[SevenNet-0 (machine-learned potential)] orthorhombic TaNbP2 (Imm2), Imm2 order with 17% unlike pairs: cell volume per atom = 16.1 Å³/atom
[rigid-ion Morse (force field)] cubic Sr2SnTiO6 (Fm-3m), +2.4% uniaxial strain along [110]: cell volume per atom = 12.9 Å³/atom
[PBEsol] trigonal TiNb3Al2C2 (P3m1), +2.4% biaxial strain in the (0001) plane: cell volume per atom = 14.5 Å³/atom
[LDA] orthorhombic MgZnO2 (Pmn2_1): cell volume per atom = 11.3 Å³/atom
[PBE] LiAu2CuSe2 (P-6m2): cell volume per atom = 17.4 Å³/atom
[PBE+D3] Li2SrGeS4 (I-42m), +1.6% biaxial strain in the (001) plane: cell volume per atom = 21.4 Å³/atom; vs experimental value: unstrained Li2SrGeS4 (I-42m): volume 20.73 Å³/atom (293 K, diffraction)
[PBEsol] SbTe3 (R3m): cell volume per atom = 29.9 Å³/atom
[PET-OMat-S (machine-learned potential)] orthorhombic PdCuCoSn (Pmm2): cell volume per atom = 14.7 Å³/atom